First-principles data

CsIBr2 in P63/mmc; BEEF-vdW (remark: doubtful: it relaxed to a cell whose proportions differ from the given one's by over 8%; without LO-TO splitting); highest Γ-point phonon frequency 189 cm⁻¹
ordered GeS0.5Se0.25Te0.25 in Cm, under an applied pressure of 1 GPa; r²SCAN (remark: without LO-TO splitting); highest Γ-point phonon frequency 274 cm⁻¹
cubic tetranickel nitride, biaxial ε∥ = -0.8%, (001) plane; PBEsol (remark: without LO-TO splitting); highest Γ-point phonon frequency 593 cm⁻¹
Ca3SnS4 in P4/mmm; PBEsol (remark: without LO-TO splitting); highest Γ-point phonon frequency 266 cm⁻¹
cadmium sulphide in P6_3mc, under an applied pressure of 1.5 GPa; PBEsol (remark: without LO-TO splitting); highest Γ-point phonon frequency 306 cm⁻¹; vs expt.: CdS (F-43m): highest zone-centre phonon 246 cm⁻¹ (film, 4.1 nm, 100 K, in situ resonant Raman)
In5AlP4Sb2 in P3m1, +1.5% [1-100] uniaxial strain, lateral dimensions fixed; PBEsol (remark: without LO-TO splitting); highest Γ-point phonon frequency 402 cm⁻¹
Mn2GaC in P6_3/mmc, cell parameters taken from Mo2GaC; PET-OMat-S (machine-learned potential) (remark: without LO-TO splitting); highest Γ-point phonon frequency 530 cm⁻¹
cubic Pb2ScNbO6 in Fm-3m; PBEsol (remark: without LO-TO splitting); highest Γ-point phonon frequency 830 cm⁻¹
RbKNaAs in F-43m; PBEsol (remark: without LO-TO splitting); highest Γ-point phonon frequency 140 cm⁻¹
ordered W0.5Mo0.5O3 in R3m, under an applied pressure of 6 GPa; MACE-MPA-0 (machine-learned potential) (remark: without LO-TO splitting); highest Γ-point phonon frequency 1060 cm⁻¹
CsCu2BiCl6 in R-3; PBEsol (remark: without LO-TO splitting); highest Γ-point phonon frequency 278 cm⁻¹
MgPtRhIn in F-43m; PET-OMAD-S (machine-learned potential) (remark: without LO-TO splitting); highest Γ-point phonon frequency 278 cm⁻¹